First-principles data

DFT-PBEsol predicts that Ba2PbTiO6 (Fm-3m) has a bulk elastic modulus of 147 GPa.
hybrid DFT (HSE06) predicts that BiSb (Fm-3m) has a theoretical band gap of 0.0 eV.
hybrid DFT (HSE06) predicts that hexagonal BrIn2P (P-6m2, #187) (keeping the In2PCl lattice) has a theoretical minimum direct energy gap of 0.965 eV.
DFT-PBE predicts that Li2NF (P-6m2) has a density of states N(E) averaged over approximately EF ± 0.2 eV of 0.108 states/eV per atom.
DFT-PBE predicts that YZrTaV (Pmm2) (on the lattice of ScZrTaV) has a density of states N(E) averaged over approximately EF ± 0.2 eV of 1.050 states/eV per atom and a Fermi-surface average of vF of 3.202 10⁵ m/s.
HSEsol gives LaScBr4Cl2 (Pm) (+1.5% uniaxial strain along [001], other dimensions held) a theoretical band gap of 3.6 eV.
MACE-MPA-0 (machine-learned potential) gives CoRu (P63/mmc) a G_Hill of 127.7 GPa, a VRH Young's modulus of 327.3 GPa, an elastic stiffness c11 of 450.0 GPa, an elastic stiffness c12 of 192.8 GPa, an elastic stiffness c13 of 134.6 GPa and an elastic stiffness c33 of 430.1 GPa.
DFT-PBEsol predicts that Ni2SiGe (Pmc21) has a formation energy per atom of -0.5 eV atom⁻¹.
In the lab, unstrained CuO4Pr2 (I4/mmm) shows a volume of 13.69 Å³/atom (diffraction). DFT-PBE predicts that T′-phase CuO4Pr2 (+1% (001) biaxial strain) has an atomic volume of 14 A^3/atom.
DFT (r2SCAN) gives orthorhombic Hg4P4PbSi (Amm2, #38) (under 4 GPa) a density of states N(E) averaged over approximately EF ± 0.2 eV of 0.320 states/eV per atom.
HSE06@PBE gives a nanosheet of AsBiS3 (keeping the BiSbS3 lattice) a theoretical minimum direct energy gap of 1.585 eV.
DFT-PBE gives tetragonal CuN2RbSc (P-4m2, #115) (+2% [100] uniaxial strain) an atomic volume of 19 A^3/atom.
DFT-PBEsol gives hcp Al (P63/mmc) (+3% shear strain between [1-100] and [11-20]) a lowest q = 0 optical phonon frequency ν_opt (minus sign if imaginary) of 145.5 cm^-1.
rigid-ion Morse (force field) gives Sr3ZnO4 (Pm-3m) a bulk elastic modulus of 82 GPa.
HSE06@PBE predicts that orthorhombic Cl2CsIPb (Pmmm, #47) has a theoretical minimum direct energy gap of 3.670 eV.
DFT-PBE predicts that orthorhombic Cu10MnPr (Cmmm, #65) has a lattice parameter along the a axis of 11.67 angstrom, a unit cell dimension b of 11.75 angstrom and a c lattice constant of 4.966 angstrom.